[PBEsol+D3(BJ)] (110) chalcopyrite LiInSe2 surface, d_slab = 4.2 Å (remark: doubtful: it includes the strain energy of another functional's geometry): surface formation energy = 0.51 J m-2
[PBEsol] (110) orthorhombic Cs2Pt3S2Se2 surface (#42), d_slab = 8.4 Å: average nearest-neighbour interatomic distance = 2.595 angstrom, height difference between the highest and lowest nuclei in the film = 7.279 angstrom, shortest interatomic distance = 2.224 angstrom
[PBEsol] CuAu-I ordered In0.5Ga0.5As (#115), Mg-for-In substitution, substitution level 1/8: length of lattice vector a = 4.136 angstrom, lattice constant c = 5.923 angstrom, avg. dopant–NN distance (4 neighbors) = 2.566 angstrom, ΔV/V (per-atom volumes) = -0.602 %
[r2SCAN] (010) monoclinic Ga3AlN3P surface (#8), d_slab = 6.7 Å: theoretical min. direct gap = 2.030 eV
[PBEsol] HfGeO4 (Cmmm): V/N = 10.9 Å3/atom; vs experimental value: HfGeO4 (I41/a): volume = 10.34 Å³/atom (diffraction)
[PBEsol] trigonal Ga2AlAsSb2 (#156): Hill shear modulus = 30.99 GPa, E_VRH = 78.75 GPa, second-order elastic constant C11 = 101.8 GPa, second-order elastic constant C12 = 37.71 GPa, second-order elastic constant C13 = 30.79 GPa, second-order elastic constant C33 = 113.0 GPa
[r2SCAN] (100) monoclinic Ga6P3Sb2As surface (#5), d_slab = 6.1 Å: average nearest-neighbour interatomic distance = 2.404 angstrom, height difference between the highest and lowest nuclei in the film = 5.042 angstrom, shortest interatomic distance = 2.325 angstrom
[MACE-MPA-0 (machine-learned potential)] trigonal CrFeSeTe (#156): B_0 = 48 GPa